α-quartz SiO2 (P3221) / PET-OMAD-S (machine-learned potential) / volume: 12.9 Å3/atom; vs observed: volume 13.03 Å³/atom (diffraction)
monoclinic W<sub>3</sub>Si<sub>5</sub>Ge (#5) / DFT-PBEsol / shear modulus (VRH average): 148.2 GPa / Hill-averaged Young's modulus: 365.1 GPa / highest zone-center phonon frequency of the computed cell: 414.1 1/cm / E<sub>mix</sub> (ref. WSi<sub>2</sub> and WGe<sub>2</sub>, both P6222): 15.35 meV/atom / Poisson's ratio (Hill): 0.231 / longitudinal wave speed c<sub>L</sub> in a polycrystal: 6.387 km s⁻¹